Calculated properties

| Formula | Space group | Theory | Remark | Result | observed |
|---|---|---|---|---|---|
| RbSc(CO3)2 | No. 15 | r2SCAN | - | calculated direct band gap 4.57 eV | - |
| Rb3ICl2 | P-3m1 | HSE06 | - | calculated direct band gap 4.79 eV; calculated band gap with SOC 4.46 eV; calculated smallest direct gap including spin–orbit coupling (SOC) 4.46 eV | - |
| Ca5Sb3F | No. 140 | HSE06 | - | calculated direct band gap 1.10 eV; calculated band gap with SOC 0.80 eV; calculated smallest direct gap including spin–orbit coupling (SOC) 0.90 eV | - |
| TlSr2NdCu2O7 | Pmm2 | HSE06 | 4f levels left out | calculated direct band gap 2.96 eV; calculated band gap with SOC 2.28 eV | - |
| Cm2O2S | No. 164 | HSE06 | - | calculated direct band gap 3.85 eV; calculated band gap with SOC 3.50 eV | - |
| MgGa2Te2Se2 | No. 5 | HSE06 | - | calculated direct band gap 2.39 eV; calculated band gap with SOC 2.21 eV; calculated smallest direct gap including spin–orbit coupling (SOC) 2.21 eV | - |
| BaSr3Sb2O | No. 107 | HSE06 | - | calculated direct band gap 1.34 eV; calculated band gap with SOC 1.13 eV; calculated smallest direct gap including spin–orbit coupling (SOC) 1.13 eV | - |
| K2FeAlB2P4O16(OH)2 | No. 1 | HSE06 | - | calculated direct band gap 4.22 eV | - |
| CrVO3 | No. 1 | HSE06 | - | calculated direct band gap 2.47 eV | - |
| CaAg5F8 | No. 82 | HSE06 | - | calculated direct band gap 1.75 eV | - |
| Hf3N4 | C2/m | HSE06 | - | calculated direct band gap 1.93 eV; calculated band gap with SOC 1.89 eV; calculated smallest direct gap including spin–orbit coupling (SOC) 1.94 eV | Hf3N4 (cubic (c-Hf3N4), I-43d): band gap 1.8 eV |
| Na2USnS4 | No. 10 | r2SCAN | - | calculated direct band gap 0.89 eV; calculated band gap with SOC 0.58 eV | - |
| C10H24ClGaN2O2 | No. 2 | HSE06 | - | calculated direct band gap 6.37 eV; calculated band gap with SOC 6.34 eV | - |
| SrHfWO6 | P-31c | HSE06 | - | calculated direct band gap 5.11 eV; calculated band gap with SOC 4.95 eV; calculated smallest direct gap including spin–orbit coupling (SOC) 5.00 eV | - |
| K2Y(CO3)(PO4) | No. 11 | HSE06 | - | calculated direct band gap 6.32 eV; calculated band gap with SOC 6.27 eV | - |
| C32H26O8 | No. 2 | HSE06 | - | calculated direct band gap 2.53 eV; calculated band gap with SOC 2.49 eV | - |
| Zr3VF15 | No. 167 | HSE06 | - | calculated direct band gap 3.74 eV | - |
| Bi2InNbO7 | No. 74 | HSE06 | - | calculated direct band gap 3.10 eV; calculated band gap with SOC 2.71 eV; calculated smallest direct gap including spin–orbit coupling (SOC) 2.71 eV | Bi2InNbO7 (Fd-3m): optical gap 2.7 eV (powder, diffuse reflectance) |
| Rb2Rh(CO3)2 | C2/m | HSE06 | - | calculated direct band gap 2.50 eV | - |
| tetragonal rubidium hexaiodotellurate | - | HSE06 | - | calculated direct band gap 2.32 eV; calculated band gap with SOC 1.76 eV; calculated smallest direct gap including spin–orbit coupling (SOC) 1.99 eV | optical gap 1.43 eV (optical) |
| C6H14N4 | No. 15 | HSE06 | - | calculated direct band gap 4.29 eV; calculated band gap with SOC 4.22 eV | - |
| La2MgIrO6 | P21/c | HSE06 | - | calculated direct band gap 1.43 eV | - |
| CaGdAgF6 | No. 174 | HSE06 | - | calculated direct band gap 5.56 eV | - |
| AgMgPt2O6 | No. 65 | HSE06 | - | calculated direct band gap 1.78 eV; calculated band gap with SOC 1.71 eV | - |
| Sb2O5 | C2/c | GW (G0W0@r²SCAN) | - | calculated direct band gap 2.76 eV; Z factor at the valence band edge 0.75; QP weight at the CBM 0.81; calculated band gap with SOC 2.73 eV; calculated smallest direct gap including spin–orbit coupling (SOC) 2.77 eV | Sb2O5 (phase not stated): band gap 3.0 eV (anodic passive film on the metal) |
| Cs4SnSiSe6 | No. 8 | HSE06 | - | calculated direct band gap 2.78 eV; calculated band gap with SOC 2.77 eV; calculated smallest direct gap including spin–orbit coupling (SOC) 2.77 eV | - |
| KBe2InF8 | No. 12 | HSE06 | - | calculated direct band gap 7.39 eV; calculated band gap with SOC 7.34 eV | - |
| LiGaV4O8 | No. 82 | HSE06 | - | calculated direct band gap 2.87 eV | - |
| RbNaPuBr6 | No. 163 | r²SCAN+U | - | calculated direct band gap 1.35 eV; calculated band gap with SOC 1.26 eV | - |
| LuCrO2 | No. 13 | HSE06 | - | calculated direct band gap 1.15 eV | - |
| Cs2TiI4 | No. 69 | HSE06 | - | calculated direct band gap 2.67 eV; calculated band gap with SOC 2.52 eV | - |
| AgZn3InS5 | No. 1 | GW (G0W0@r²SCAN) | - | calculated direct band gap 2.60 eV; Z factor at the valence band edge 0.77; QP weight at the CBM 0.80; calculated band gap with SOC 2.60 eV; calculated smallest direct gap including spin–orbit coupling (SOC) 2.60 eV | - |